Calculated properties

Within hybrid DFT (HSE06), SrBe(OH)4 (P21) is found to have a calculated minimum direct band gap of 6.68 eV. Th2PuO6 (P-3m1) was studied in DFT (r2SCAN), where its calculated band-gap energy equals 1.49 eV. TiPdSi (P-62m) was studied in DFT (r2SCAN), where its net spin moment equals 0.00 μB/atom. Within DFT-PBE, NpRhGe (Pnma) is found to have a ρ_calc of 12.12 g/cc, an energy above the lowest-energy combination of other phases of -37 meV per atom, a cohesive energy per atom of 5.37 eV/atom and a DOS(EF) of 1.78 per eV per atom. Within r2SCAN, harmonic, TlLaSe2 (P63/mmc) (element: Tl) is found to have a 1D u_rms(Tl) at 298 K (r2SCAN) of 0.167 Å. LiAlSe2 (I-42d) was studied in HSEsol, where its calculated band-gap energy equals 3.82 eV. Experimentally, LiAlSe2 (Pna21) has a band gap of 3.6 eV (powder, optical band gap). Within DFT (r2SCAN), MnPdAs (F-43m) is found to have a ρ_calc of 7.39 g/cc, an energy above the lowest-energy combination of other phases of 52 meV per atom, a cohesive energy per atom of 3.80 eV/atom and a DOS(EF) of 0.33 per eV per atom. Within DFT (r2SCAN), NH4I7 (R3m) is found to have an ion-clamped dielectric constant (r²SCAN) of 7.19. Si3B4O12 (R3) was studied in DFT-PBE, where its mean atomic volume equals 27.2 A^3/atom. YScSb (P4/nmm) was studied in DFT-PBE, where its max. atomic moment equals 0.22 μB, its magnetic polarization J equals 0.04 T, its abs(P(EF)) equals 24 % and its energetic preference for ferromagnetism over the lowest-lying alternative ordering equals 1 meV per magnetic atom. Co21Ir2Pt6 (C2/m) was studied in DFT (r2SCAN) (remark: the crystal is unstable), where its energy released in the reaction with solid sulfur equals 1.60 eV per S atom. Within r2SCAN+rVV10, Pb2ScNbO6 (Cm) is found to have a net spin moment of 0.00 μB/atom.